Simulation summary

HSEsol gives SnGeSi3 (R3m) a cell volume per atom of 22.9 Å³ per atom.
In the lab, AlAs (F-43m) at ambient pressure shows a volume of 22.67 Å³/atom (diffraction). DFT (PBEsol) predicts that wurtzite aluminum arsenide (P6<sub>3</sub>mc, hexagonal) (at 3 GPa) has a cell volume per atom of 22.1 Å³ per atom.
DFT (PBEsol) gives tetragonal CaZnIn<sub>5</sub> (P4/mmm, tetragonal) a cell volume per atom of 24.3 Å³ per atom.
DFT (PBEsol) predicts that orthorhombic RuCoAl (Cmcm, orthorhombic) (under biaxial strain of -0.8% in the (001) plane) has a cell volume per atom of 12.4 Å³ per atom.
MACE-MPA-0 (machine-learned potential) gives Ag2HgGeS2Te2 (C2) (-4.5% uniaxial strain along [010]) a cell volume per atom of 28.0 Å³ per atom.
In experiments on unstrained Ti3Ag (P4/mmm), the volume is 17.31 Å³/atom (diffraction). OFR2 gives cubic Ti<sub>3</sub>Ag (Pm-3n, cubic) (under biaxial strain of -2% in the (001) plane) a cell volume per atom of 16.0 Å³ per atom.
r2SCAN meta-GGA predicts that Cu2CdSnS2Te2 (Fmm2) (at 1 GPa) has a cell volume per atom of 25.0 Å³ per atom.
DFT (PBEsol) predicts that cubic MgYRh<sub>4</sub> (F-43m, cubic) has a cell volume per atom of 16.5 Å³ per atom.
rev-vdW-DF2 predicts that tetragonal LaIrGe<sub>2</sub>Sn (I4mm, tetragonal) has a cell volume per atom of 22.5 Å³ per atom.
MS2 predicts that cubic TaNbMoAu (F-43m, cubic) has a cell volume per atom of 17.0 Å³ per atom.
r2SCAN meta-GGA gives monoclinic CaZnF<sub>5</sub> (C2/c, monoclinic) a cell volume per atom of 14.2 Å³ per atom.
TPSSh predicts that orthorhombic Mg<sub>4</sub>STe<sub>3</sub> (Pmn2<sub>1</sub>, orthorhombic) has a cell volume per atom of 30.8 Å³ per atom.